Task: estimate the DFT-PBEsol result for the (001) surface of rutile HfO2 (space group P42/mnm) (8.0 Å film).
Answer: ionization potential 5.23 eV

Task: estimate the DFT-PBE result for the (010) B$_3$AlP$_2$As$_2$ surface (space group Cm) (3.4 Å slab).
Answer: calculated band gap 1.35 eV

Task: estimate the PBE+D3(BJ) result for a sheet of hexagonal GaTe (space group P63/mmc) (1 layer).
Answer: electron affinity 3.80 eV

Q: What does DFT-PBEsol give for N substituting for O (site 1 of 2) in SrCa2Cu3O6 (space group P2/m) (1 in 12)?
A: The density of states within about 0.4 eV of the Fermi level is 0.330 states/eV per atom.

Q: What does DFT-PBEsol give for rock-salt NiO (remark: not the ground state)?
A: The density of states within about 0.4 eV of the Fermi level is 0.873 states/eV per atom, the spin polarisation near the Fermi level is -20.01 % and the largest spin moment on one atom is 0.971 μB.
Experiment gives it an ordered moment of 2 μB (for Ni, bulk).

Q: What does DFT-PBEsol give for the (001) ζ-Fe2N-type W$_2$C surface (10.4 Å slab)?
A: The mean distance to the nearest neighbour is 2.080 Å, the distance between the film's outermost nuclei is 8.952 Å and the shortest distance between two atoms is 2.059 Å.

Task: estimate the PBE+D3(BJ) result for a neutral Te monovacancy (site 1 of 4) in WTe$_2$ (space group Pmn2$_1$) (24 atoms/cell).
Answer: mean outward shift of the defect site's first shell of neighbours 0.127 Å and largest shift of a host atom 0.295 Å

Q: What does r2SCAN+rVV10 give for a 2D sheet of NbMoSe$_4$ (space group Cm) (2L)?
A: The work function is 5.74 eV.

Q: What does HSE03 give for GeSi$_2$ (space group Cm)?
A: The calculated widest gap near the Fermi level is 0.971 eV and the calculated gap between filled and empty levels is 0.971 eV.

Q: What does optB88-vdW give for SbBr$_3$ (space group C2/m)?
A: The volume is 34.1 Å³ per atom.
In experiments on SbBr3 (P212121), the volume is 34.39 Å³/atom (diffraction).

Task: estimate the DFT-PBE result for a 2D sheet of C$_2$P$_2$Te.
Answer: density of states within about 0.4 eV of the Fermi level 0.211 states/eV per atom

Q: What does PBE+D3(BJ) give for a 2D sheet of orthorhombic AgF$_2$ (2L)?
A: The mean distance to the nearest neighbour is 2.082 Å and the mean spacing of the layers is 3.054 Å.